{"compound": "CsRb3Gd4Te8", "space_group": "R-3m", "method": "r2SCAN", "magnetic moment per atom [μB/atom]": 1.8}
{"compound": "V4Mn5O12", "space_group": "C2/c", "method": "PBEsol", "magnetic moment per atom [μB/atom]": 1.4}
{"compound": "Co2Ir2CuRu2", "space_group": "Pm", "system": "at the lattice parameters of Co2Ni2CuRu2", "method": "PBEsol", "magnetic moment per atom [μB/atom]": 0.4}
{"compound": "FeCo2Ga4", "space_group": "I4/mmm", "method": "r2SCAN", "remark": "doubtful", "magnetic moment per atom [μB/atom]": 0.0}
{"compound": "UFe2Si2", "space_group": "I4/mmm", "system": "ε_biax = +2.25% in the (001) plane, all other strains zero", "method": "LDA", "magnetic moment per atom [μB/atom]": 0.0}
{"compound": "FeIr3", "space_group": "I4/mmm", "method": "r2SCAN", "magnetic moment per atom [μB/atom]": 0.9}
{"compound": "Pt2MnGa", "space_group": "Fm-3m", "system": "at the lattice parameters of Ni2MnGa", "method": "PBEsol", "magnetic moment per atom [μB/atom]": 0.9}
{"compound": "InMn2Rh3", "space_group": "P4/mmm", "system": "uniaxial [001] strain of +1.6%, laterally clamped", "method": "LAK", "magnetic moment per atom [μB/atom]": 1.6}
{"compound": "FeCo2Ni", "space_group": "I-4m2", "method": "TM", "magnetic moment per atom [μB/atom]": 1.6}
{"compound": "Mn2Ta5", "space_group": "I4/mmm", "method": "PBEsol", "magnetic moment per atom [μB/atom]": 0.1}
{"compound": "NiC2N2SeS", "space_group": "Cm", "system": "spins up-up-down", "method": "LDA", "magnetic moment per atom [μB/atom]": 0.1}
{"compound": "GdNiSn4Ge2", "space_group": "R-3m", "method": "r2SCAN", "magnetic moment per atom [μB/atom]": 0.9}
{"compound": "Fe5Al2", "space_group": "R-3m", "method": "r2SCAN", "magnetic moment per atom [μB/atom]": 1.6}
{"compound": "NbFe2Co8", "space_group": "C2/m", "system": "[010]–[100] shear strain: +1.8%", "method": "HSE06", "magnetic moment per atom [μB/atom]": 1.8}
{"compound": "FePd2Se2", "space_group": "Ibam", "system": "uniaxial [010] strain of -2.4%, laterally clamped", "method": "PBEsol", "magnetic moment per atom [μB/atom]": 0.0}
{"compound": "RuCoPtAl", "space_group": "F-43m", "method": "SOGGA", "magnetic moment per atom [μB/atom]": 0.4}
{"compound": "RbIrBiO6", "space_group": "P312", "method": "PBEsol", "magnetic moment per atom [μB/atom]": 0.1}
{"compound": "Fe5B2Si", "space_group": "I4/mcm", "method": "r2SCAN", "magnetic moment per atom [μB/atom]": 1.3, "experimental value": "saturation moment per atom 1.169 μB (tetragonal Cr5B3-type, powder, 10 K, M(H) magnetisation)"}
{"compound": "CeLi2In", "space_group": "P4/mmm", "system": "P4/mmm chemical order, 67% hetero-pairs", "method": "PBEsol", "magnetic moment per atom [μB/atom]": 0.3}
{"compound": "YLuFe2In4", "space_group": "Amm2", "method": "r2SCAN", "magnetic moment per atom [μB/atom]": 0.6}
{"compound": "MoMnFeZn", "space_group": "F-43m", "method": "PBEsol", "magnetic moment per atom [μB/atom]": 0.2}
{"compound": "VCo2Ga", "space_group": "P4/mmm", "system": "P4/mmm order with 33% unlike pairs", "method": "BEEF-vdW", "magnetic moment per atom [μB/atom]": 0.5, "experimental value": "VCo2Ga (L2_1 cubic full Heusler, Fm-3m): saturation moment per atom 0.4825 μB (0 K, vibrating sample magnetometry)"}
{"compound": "Ca2NiO3F", "space_group": "P4/nmm", "system": "at the lattice parameters of Sr2NiO3F", "method": "HSE06", "magnetic moment per atom [μB/atom]": 0.1}
{"compound": "ZrMnGaC", "space_group": "P-6m2", "method": "PBEsol", "magnetic moment per atom [μB/atom]": 0.3}